First-principles data

| crystal | symmetry | case | functional | remark | result | experimental value |
|---|---|---|---|---|---|---|
| ordered Hf0.25Zr0.75N | Cmmm | - | vdW-DF-C09 | - | atomic volume 11.8 A^3/atom | - |
| LiZnN | P4/nmm | - | HSE | - | calculated band gap 1.95 eV | LiZnN (F-43m): band gap = 1.98 eV (photoacoustic spectroscopy) |
| EuGa2B2O7 | Cmcm | - | PBE+U | - | formation energy per atom -2.75 eV atom⁻¹ | - |
| Si5GeN8 | Pm | - | r²SCAN | doubtful | formation energy per atom -1.13 eV atom⁻¹ | - |
| Zr2Si3C3Sn2 | R3m | - | GGA-PBE | - | calculated band gap 0.00 eV | - |
| Sr2CaMoO6 | Fm-3m | under 1.5 GPa pressure | PBE0@PBE | - | calculated band gap 4.56 eV | Sr2CaMoO6 (P21/c) at ambient pressure: optical gap = 2.7 eV (at room temperature, from the onset of optical absorption) |
| Bi2Sb2S3Te3 | R3m | - | r2SCAN+D3(BJ) | doubtful: it includes the strain energy of another functional's geometry | formation energy per atom -0.31 eV atom⁻¹ | - |
| ordered CaBr1.5Cl0.5 | Pm | -1.2% [001] uniaxial strain | revTPSS | - | electron band mass 0.77 m0 | - |
| CsCl-type KBr | - | - | GGA-PBE | - | atomic volume 32.9 A^3/atom | KBr (Fm-3m): volume = 35.94 Å³/atom (diffraction) |
| ordered LiCl0.8Br0.2 | I4/mmm | under 8 GPa pressure | PW91 | - | electron band mass 0.43 m0 | - |
| GeSb2SeTe3 | - | sheet, +2.4% uniaxial strain in its plane, at right angles to a shortest lattice vector | GGA-PBE | - | calculated smallest valence-to-conduction band gap at the same k-point 0.666 eV | - |
| Zn5SSe3Te | Imm2 | +0.8% (001) biaxial strain | Stillinger-Weber (force field) | - | atomic volume 23.6 A^3/atom | - |